Simulation summary

compound; space group; case; method; remark; result; experiment
Y3TiO6; R3; -; DFT (r2SCAN); -; formation energy per atom -3.62 eV atom⁻¹; -
orthorhombic Ru2CoAgAl6; Amm2; under 10 GPa pressure; hybrid DFT (HSE06); -; mean atomic volume 13.0 Å3/atom; -
monoclinic Ba2Au2Te2Se; C2/m; -; PET-OMat-S (machine-learned potential); without LO-TO splitting; ω_max(Γ) 155 1/cm; -
Pt2PbGe2; P63/mmc; -; DFT-PBEsol; -; mean atomic volume 19.5 Å3/atom; -
monoclinic CdRh2Se4; C2/m; -; DFT (r2SCAN); -; average Cd-site bond length (8 nearest neighbors) 2.906 Å; -
orthorhombic NbRh2Co; Ama2; -; hybrid DFT (HSE06); -; calculated band gap Eg 0.00 eV; -
rhombohedral BiScO3; R3m; -; DFT (r2SCAN); -; formation energy per atom -2.46 eV atom⁻¹; -
trigonal NaInHfF6; P312; -; hybrid DFT (HSE06); doubtful: it includes the strain energy of another functional's geometry; formation energy per atom -3.27 eV atom⁻¹; -
tetragonal PtNi4Al5; P4/m; (001) plane strained biaxially by -3%, remaining dimensions unchanged; rMS-RPBEl; -; N(E) within ~0.2 eV of EF 0.379 states/eV per atom; -
hexagonal NbS; P-6m2; -; PBEsol+DMFT; -; "largest long-lived d-shell local moment in the paramagnetic state 0.113 μ_B; maximum instantaneous local moment of a d shell 1.718 μ_B; quasiparticle mass enhancement 1.115"; -
tetragonal Mn3N2; I4/mmm; (001) plane strained biaxially by +2%, remaining dimensions unchanged; DFT (r2SCAN); "not the ground state; doubtful: a control may not isolate what it is meant to, or may not be quite as described"; "N(E) within ~0.2 eV of EF 0.439 states/eV per atom; spin polarization near the Fermi level 0.17 %; largest on-site spin moment 3.186 μ_B"; unstrained Mn3N2 (I4/mmm): ordered moment 3.4 μB (for Mn, 11 K, neutron powder diffraction)
Zr5TaGe4; P4/m; -1% biaxial strain in the (001) plane; DFT (r2SCAN); -; "strain-induced change in total energy 3.573 meV/atom; average in-plane stress (tensile positive) -2.955 GPa"; -